[HISS] monoclinic Al4TiO8 (C2/m, monoclinic): calculated largest energy gap near the Fermi level = 5.122 eV, calculated energy gap between occupied and unoccupied states = 5.122 eV
[GGA-PBEsol] Ti2MnFe (P4/mmm), (110) surface, 6.2 Å film: work function Φ = 4.61 eV
[HSE06 hybrid DFT] tetragonal Ti2TaFe(110) surface (P4/mmm, tetragonal), 12.6 Å slab: calculated VBM–CBM gap = 0.00 eV
[HSE06 hybrid DFT] rhombohedral Sr2AsI(11-20) surface (R-3m, rhombohedral), 4.6 Å slab: E_vac − E_VBM = 3.93 eV
[GGA-PBEsol] tetragonal Be2SiCN4 (I-4, tetragonal): volume = 7.2 A^3/atom
[HSE06 hybrid DFT] trigonal ordered CaCu2Si0.5Ge0.5(10-10) surface (P-3m1, trigonal), 7.1 Å slab (remark: doubtful): work function Φ = 3.21 eV
[r2SCAN meta-GGA] gamma-CaSO4 (P6422, hexagonal), sodium incorporated on the calcium sublattice, 1/6 substitution: substitutional energy = 5.89 eV
[GGA-PBEsol] monoclinic V3Mo3B4 (C2, monoclinic), manganese incorporated on the vanadium sublattice (12-fold site), 1/9 substitution: substitutional energy = 0.55 eV
[GGA-PBEsol] tetragonal VCuAl (P4/nmm, tetragonal): lowest optical-branch frequency at the BZ center (negative for an imaginary mode) = 139.4 cm^-1
[r2SCAN+D3(BJ)-ATM] monoclinic K2VBr6 (C2/m, monoclinic): volume = 29.8 A^3/atom
[HISS] tetragonal CaPdAuGa2 (P4/nmm, tetragonal): D(E) averaged from about 0.2 eV below to about 0.2 eV above E_F = 0.355 states/eV per atom
[HISS] trigonal Mo5Cr3N8 (P3m1, trigonal): D(E) averaged from about 0.4 eV below to about 0.4 eV above E_F = 0.217 states/eV per atom
[GGA-PBEsol] hexagonal Hf2Mn3Ga (P63/mmc, hexagonal): single-crystal elastic constant C33 = 353.4 GPa, single-crystal elastic constant C44 = 83.92 GPa, ν (Hill average) = 0.298, polycrystalline longitudinal elastic wave velocity v_l = 5.221 km s⁻¹, transverse elastic wave velocity in the polycrystal = 2.800 km s⁻¹, Debye temperature (elastic) = 385.6 K
[r2SCAN meta-GGA] rhombohedral Cu3NbS3Se (R3m, rhombohedral), cobalt incorporated on the copper sublattice, 1/12 substitution: net spin magnetization integrated over the cell = 2 μB, maximum site-projected spin moment = 1.856 μB
[GGA-PBEsol] rhombohedral BaRhF6 (R-3m, rhombohedral), oxygen incorporated on the fluorine sublattice, 8.33% O doping: D(E) averaged from about 0.4 eV below to about 0.4 eV above E_F = 0.454 states/eV per atom, degree of spin polarisation around E_F = -36.80 %, net spin magnetization integrated over the cell = 3 μB, maximum site-projected spin moment = 0.774 μB
[HSE06 hybrid DFT] cubic Ga4As3Bi (P-43m, cubic): formation energy from the elements = -0.31 eV per atom
[r2SCAN+D3(BJ)-ATM] trigonal TiSn3S8 (P3m1, trigonal), arsenic incorporated on the sulfur sublattice (site 6 of 8), 1/24 substitution (remark: doubtful: the moment doesn't fit the electron count, so bands are partly filled on this k-mesh): net spin magnetization integrated over the cell = 0.750 μB, maximum site-projected spin moment = 0.236 μB
[HSE06 hybrid DFT] Li2Sn2Se3 (P-1), Ga substituting for Sn, 1 in 10 (remark: doubtful: it includes the strain energy of another functional's geometry): substitutional energy = 0.70 eV
[r2SCAN meta-GGA] orthorhombic HfTi2N (Cmmm, orthorhombic), chromium incorporated on the titanium sublattice, 1/18 substitution: substitutional energy = 1.54 eV
[MS1] tetragonal ordered Ba0.5Sr0.5LaTi2O6 (I4/mmm, tetragonal): calculated VBM–CBM gap = 0.00 eV
[GGA-PBEsol] orthorhombic La2CuO4, indium incorporated on the copper sublattice, 1/4 substitution: substitutional energy = -0.62 eV
[optB86b-vdW] monoclinic Pb4SnSTe4 (Cm, monoclinic), bismuth incorporated on the tellurium sublattice (site 4 of 4), 1/12 substitution (remark: doubtful: it includes the strain energy of another functional's geometry): substitutional energy = 1.49 eV
[PET-OMat-S (machine-learned potential)] tetragonal AgIn2BiTe2 (I-4m2, tetragonal): G_Hill = 12.83 GPa, VRH Young's modulus = 34.08 GPa, ν (Hill average) = 0.328, polycrystalline longitudinal elastic wave velocity v_l = 2.886 km s⁻¹, transverse elastic wave velocity in the polycrystal = 1.459 km s⁻¹, Debye temperature (elastic) = 146.4 K
[HSE06 hybrid DFT] rhombohedral ordered Sn0.5Ge0.5In2Se4 (R3m, rhombohedral), neutral missing indium atom (4-fold site), 28 atoms per supercell: D(E) averaged from about 0.4 eV below to about 0.4 eV above E_F = 0.077 states/eV per atom
[SevenNet-l3i5 (machine-learned potential)] tetragonal TaNbSn (I4mm, tetragonal), neutral niobium-on-tantalum antisite defect, vs. pure elements, 27 atoms/cell: E_f = -0.25 eV
[GGA-PBEsol] orthorhombic ordered BaSe0.6S0.2Te0.2 (Imm2, orthorhombic) (remark: doubtful): effective mass of electrons = 0.41 m₀
[MS-B86bl] rhombohedral Ag3AuSe2(10-10) surface (R32, rhombohedral), 6.3 Å slab: CBM depth below vacuum = 4.24 eV
[GGA-PBEsol] tetragonal SrIrCoSi2 (I-4m2, tetragonal): D(E) averaged from about 0.2 eV below to about 0.2 eV above E_F = 0.354 states/eV per atom
[DD-r2SCANH] stishovite (SiO2) (P42/mnm): calculated largest energy gap near the Fermi level = 9.676 eV, calculated energy gap between occupied and unoccupied states = 9.676 eV [observed: optical gap 8.75 eV (single crystal, 290 K, optical absorption threshold)]
[HSE06 hybrid DFT] rhombohedral ordered CsRb0.5KLi0.5Bi (R3m, rhombohedral): bulk elastic modulus = 11 GPa
[GGA-PBEsol] triclinic HfSSe (P1, triclinic): calculated largest energy gap near the Fermi level = 0.761 eV, calculated energy gap between occupied and unoccupied states = 0.761 eV
[GGA-PBEsol] tetragonal UAsS(100) surface (I4/mmm, tetragonal), 3.8 Å slab: mean nearest-neighbour distance = 2.683 Å, slab thickness between the outermost nuclei = 4.266 Å, separation of the closest pair of atoms = 2.658 Å